{"compound": "ordered Sn0.25Si0.25Ge0.5", "space_group": "P-4m2, No. 115", "system": "-1% uniaxial strain along [100]", "method": "PET-MAD-S 1.6 (machine-learned potential)", "energy relative to the unstrained structure [meV atom⁻¹]": 0.773, "uniaxial stress (tension positive) [GPa]": -0.974}
{"compound": "Rb2Cu3VF10", "space_group": "C2/m", "method": "PBE+U", "average volume per atom [Å³/atom]": 15.6}
{"compound": "MnFePdNi5", "space_group": "P4/mmm, No. 123", "method": "MACE-MPA-0 (machine-learned potential)", "heat of formation [eV per atom]": -0.11}
{"compound": "wurtzite InAs", "space_group": "P63mc", "method": "PBEsol+D3(BJ)", "remark": "without LO-TO splitting", "highest Γ-point phonon frequency [cm⁻¹]": 221, "lab value": "InAs (P63mc): highest zone-centre phonon = 217.2 cm⁻¹ (nanostructure, 78 K, Raman scattering)"}
{"compound": "ordered Ge0.5Si0.5C", "space_group": "P-6m2, No. 187", "system": "P-6m2 order with 50% unlike pairs", "method": "rev-vdW-DF2", "theoretical density [g/cm³]": 3.537, "mean nearest-neighbour (NN) spacing [angstrom]": 1.812, "unit-cell parameter a [angstrom]": 6.332, "unit-cell parameter c [angstrom]": 6.746}
{"compound": "nickel (Ni)", "space_group": "Fm-3m, No. 225", "method": "DFT (LDA)", "average volume per atom [Å³/atom]": 10.1, "lab value": "volume = 10.94 Å³/atom (diffraction)"}
{"compound": "MgAl2ZrO6", "space_group": "R32, No. 155", "system": "at 6 GPa", "method": "DFT-PBE", "theoretical minimum vertical band gap [eV]": 3.801}
{"compound": "KPtS6I", "space_group": "P312, No. 149", "system": "-0.75% biaxial strain in the (10-10) plane", "method": "DFT-PBEsol", "remark": "doubtful: the gap is so narrow that the bands may be crossed or inverted", "theoretical E_gap [eV]": 0.08}
{"compound": "BaBiS2F", "space_group": "P4/nmm, No. 129", "method": "PBE+D3", "remark": "doubtful: the k-points may have missed a band edge, or a crossing of bands", "theoretical E_gap [eV]": 0.92}
{"compound": "CuZn2ScSe4", "space_group": "I-42m, No. 121", "method": "PET-OMat-S (machine-learned potential)", "c44 [GPa]": 23.94, "polycrystalline Poisson's ratio ν (Hill average)": 0.358, "longitudinal sound velocity vl (polycrystalline) [km/s]": 4.110, "polycrystalline transverse sound velocity [km/s]": 1.934, "θD from elastic constants [K]": 224.1}
{"compound": "SbNbP2Cl2", "space_group": "P-6m2, No. 187", "method": "PBE+D3(BJ)", "density of states within about 0.2 eV of the Fermi energy [states/eV per atom]": 0.506}
{"compound": "ordered ZnGa0.25Al1.75", "space_group": "R3m, No. 160", "method": "DFT-PBEsol", "heat of formation [eV per atom]": 0.05}
{"compound": "ordered Ga0.5Al0.5Sb", "space_group": "P-4m2, No. 115", "system": "at 4 GPa", "method": "r2SCAN+D4", "theoretical E_gap [eV]": 0.82}
{"compound": "InGa5Te6", "system": "freestanding sheet, -2.4% biaxial strain in its plane", "method": "DFT (LDA)", "electron affinity (EA) [eV]": 3.44}
{"compound": "In4Ga3P5As2", "space_group": "R3m, No. 160", "method": "PET-OMAD-S (machine-learned potential)", "c44 [GPa]": 29.47, "polycrystalline Poisson's ratio ν (Hill average)": 0.280, "calculated Vickers hardness (empirical relation) [GPa]": 5.074, "longitudinal sound velocity vl (polycrystalline) [km/s]": 4.771, "polycrystalline transverse sound velocity [km/s]": 2.638, "θD from elastic constants [K]": 303.8}
{"compound": "GaAlNAs", "space_group": "P3m1, No. 156", "system": "+2% biaxial strain in the (0001) plane, other dimensions held", "method": "DFT-PBEsol", "remark": "without LO-TO splitting", "highest Γ-point phonon frequency [cm⁻¹]": 645}
{"compound": "HfVSe4", "system": "freestanding sheet, +2% biaxial strain in its plane", "method": "DFT (LDA)", "magnetic moment [μB/atom]": 0.18}
{"compound": "Sc2InGaS6", "space_group": "P-3m1", "method": "SevenNet-l3i5 (machine-learned potential)", "average volume per atom [Å³/atom]": 22.9}
{"compound": "VPtNi", "space_group": "Imm2, No. 44", "system": "-3.6% biaxial strain in the (010) plane, other dimensions held", "method": "DFT-PBE", "density of states within about 0.2 eV of the Fermi energy [states/eV per atom]": 0.735, "Fermi-surface average of vF [10⁵ m/s]": 3.989, "energy relative to the unstrained structure [meV atom⁻¹]": 59.33, "half-trace of the in-plane stress tensor (compression negative) [GPa]": -22.01}
{"compound": "zirconium(III) nitride (ZrN)", "space_group": "P6_3/mmc, No. 194", "system": "+0.5% uniaxial strain along [0001]", "method": "DFT-r2SCAN", "density of states within about 0.2 eV of the Fermi energy [states/eV per atom]": 0.272, "energy relative to the unstrained structure [meV atom⁻¹]": 0.466, "uniaxial stress (tension positive) [GPa]": 2.536}
{"compound": "VW", "space_group": "Pm-3m", "method": "DFT-PBEsol", "density of states within about 0.2 eV of the Fermi energy [states/eV per atom]": 0.793, "Fermi-surface average of vF [10⁵ m/s]": 5.768}
{"compound": "VFeBr6", "system": "freestanding sheet, +0.8% biaxial strain in its plane", "method": "DFT-PBEsol", "remark": "not the ground state", "magnetic moment [μB/atom]": 0.76}
{"compound": "ordered AlTe0.5Se0.5", "space_group": "R3m, No. 160", "method": "mBJ", "effective mass of electrons [mₑ]": 0.41}
{"compound": "Ga2AlN3", "space_group": "Cm", "method": "HSE06@PBE", "theoretical minimum vertical band gap [eV]": 3.660, "lab value": "Ga2AlN3 (alloy, P63mc): band gap = 4.09 eV (film, photoluminescence peak)"}